Calculated properties

1. cubic Laves phase YRh$_2$: PBEsol density 9.499 g/cm³, mean distance to the nearest neighbour 2.782 Å, lattice constant a 7.442 Å, mean distance from the Y site to its 16 nearest neighbours 3.120 Å; vs measured: a = 7.489 Å (C15 (MgCu2 type))
2. antifluorite Be$_2$C, (001)-plane biaxial strain: +0.8%: PBEsol density 2.454 g/cm³, mean distance to the nearest neighbour 1.876 Å, shortest distance from C to its first shell of neighbours 1.876 Å, longest distance from C to its first shell of neighbours 1.876 Å, strain normal to the (001) plane -0.050 %; vs measured: unstrained Be2C (Fm-3m): density 2.44 g/cm³ (ceramic, true specific gravity)
3. B2 RuAl, under uniaxial strain of -1.6% in the [110] direction: PW91 calculated band gap 0.00 eV; vs measured: unstrained RuAl (Pm-3m): band gap 0 eV (metallic, no gap)
4. tetragonal RuRhAl$_2$ in No. 123, (1,1) superlattice: revPBE volume 13.7 Å³ per atom
5. cubic TiSiO$_4$ in No. 216: MACE-MPA-0 (machine-learned potential) (remark: without LO-TO splitting) highest zone-center phonon 1008 cm⁻¹
6. MgZn2O3 in P3m1, +0.5% uniaxial strain along [0001]: PBE0 calculated band gap 3.68 eV; vs measured: MgZn2O3 (alloy, P63mc): band gap 3.99 eV (film, optical transmission)
7. rock-salt CaS in No. 225, (111)-plane biaxial strain: +0.8%: PBEsol lattice constant a 5.660 Å, density 2.643 g/cm³, mean distance to the nearest neighbour 2.830 Å, shortest distance from Ca to its first shell of neighbours 2.830 Å, longest distance from Ca to its first shell of neighbours 2.830 Å, strain normal to the (111) plane -0.595 %; vs measured: unstrained CaS (Fm-3m): a = 5.689 Å (powder, X-ray diffraction); unstrained CaS (oldhamite, Fm-3m): density 2.602 g/cm³ (X-ray)
8. H-phase Ti$_2$CS, (0001)-plane biaxial strain: -1%: PBEsol strain normal to the (0001) plane 0.598 %
9. trigonal TaNbC$_2$ in No. 164: PBEsol elastic Debye temperature 586.0 K
10. antifluorite Na$_2$Se, (110)-plane biaxial strain: +2%: HSE06@PBE calculated band gap 2.78 eV
11. tetragonal Si$_2$N in No. 136: PBEsol volume 19.4 Å³ per atom
12. cubic NbWMo$_2$ in No. 225: revPBE density of states within about 0.2 eV of the Fermi level 0.492 states/eV per atom
13. alpha-Ta: PBEsol electron-phonon coupling constant λ 0.947, electrons' mean free path at 300 K 3.683 nm; vs measured: electron–phonon coupling constant 0.65 (empirical value)
14. Mg3BiAs in C2/m: PBEsol bulk modulus 45 GPa
15. cubic Cd$_4$SeS$_3$ in No. 215: PBEsol volume 25.6 Å³ per atom
16. wurtzite CdSe in No. 186, 1 GPa: PET-OMAD-S (machine-learned potential) mean lattice thermal conductivity at 300 K 6.693 W/(m K), lattice thermal conductivity across the c axis at 300 K 6.263 W/(m K), lattice thermal conductivity along the c axis at 300 K 7.553 W/(m K), mean lattice thermal conductivity at 300 K with a single isotope of each element 6.871 W/(m K); vs measured: CdSe (P63mc) at ambient pressure: thermal conductivity 9 W/(m K) (295 K); CdSe (hexagonal, P63mc) at ambient pressure: thermal conductivity 6.9 W/(m K) (single crystal, along c); CdSe (hexagonal, point group 6mm, P63mc) at ambient pressure: thermal conductivity 6.2 W/(m K) (single crystal, in the basal plane, 293 K)
17. A15 Nb$_3$Sn in No. 223: PBE calculated band gap 0.00 eV; vs measured: band gap 0 eV (A15, a metal, no gap)
18. tetragonal NbSiC$_2$ in No. 115: revPBE density of states within about 0.2 eV of the Fermi level 0.668 states/eV per atom, mean Fermi velocity 3.327 10⁵ m/s
19. cubic antiperovskite K$_3$AuO: PBEsol bulk modulus 21 GPa
20. Ba2Mg4BiAs3 in Cm: LDA hole mass (harmonic mean over directions) 0.210 m_e, energy of mixing from BaMg2Bi2 and BaMg2As2 in the P-3m1 structure 22.25 meV/atom
21. trigonal ZrTa$_2$C$_3$ in No. 164: r2SCAN density of states within about 0.2 eV of the Fermi level 0.272 states/eV per atom, Drude plasma energy (mean over directions) 6.261 eV, Drude plasma energy (in the basal plane) 6.251 eV, Drude plasma energy (along c) 6.283 eV, resistivity times mean free path, ρλ (mean over directions) 10.57 10⁻¹⁶ Ω m², resistivity times mean free path, ρλ (in the basal plane) 10.57 10⁻¹⁶ Ω m²
22. cubic Mg$_3$CdTe$_4$ in No. 215: PET-OMAD-S (machine-learned potential) bulk modulus 39 GPa
23. cubic Ag$_3$Ir in No. 221: TPSS volume 16.2 Å³ per atom
24. body-centered cubic Na: r2SCAN volume 37.7 Å³ per atom; vs measured: volume 39.49 Å³/atom (293 K, diffraction)
25. hexagonal TiMoN$_2$ in No. 187: PBEsol density of states within about 0.2 eV of the Fermi level 0.342 states/eV per atom, mean Fermi velocity 2.085 10⁵ m/s, shear modulus (Hill average) 228.3 GPa, Young's modulus (Hill average) 557.3 GPa, elastic constant C11 616.3 GPa, elastic constant C12 205.5 GPa
26. trigonal CdBeSeTe in No. 156: PBEsol (remark: without LO-TO splitting) highest zone-center phonon 460 cm⁻¹
27. Pb2TeSe in P4/mmm: GFN1-xTB (tight binding) bulk modulus 97 GPa
28. w-BAs: rSCAN volume 13.7 Å³ per atom; vs measured: BAs (F-43m): volume 13.63 Å³/atom (diffraction)
29. B3 ZnO: RPBE hole mass (harmonic mean over directions) 0.358 m_e; vs measured: ZnO (P63mc): hole mass 0.59 m_e (overall value)
30. rock-salt CsF in No. 225, (001)-plane biaxial strain: -3%: GLLB-SC calculated smallest direct gap 10.41 eV
31. trigonal RuRh$_2$Al$_3$ in No. 164: PET-OMAD-S (machine-learned potential) volume 13.1 Å³ per atom
32. cubic Al$_4$As$_3$P in No. 215: GFN1-xTB (tight binding) bulk modulus 69 GPa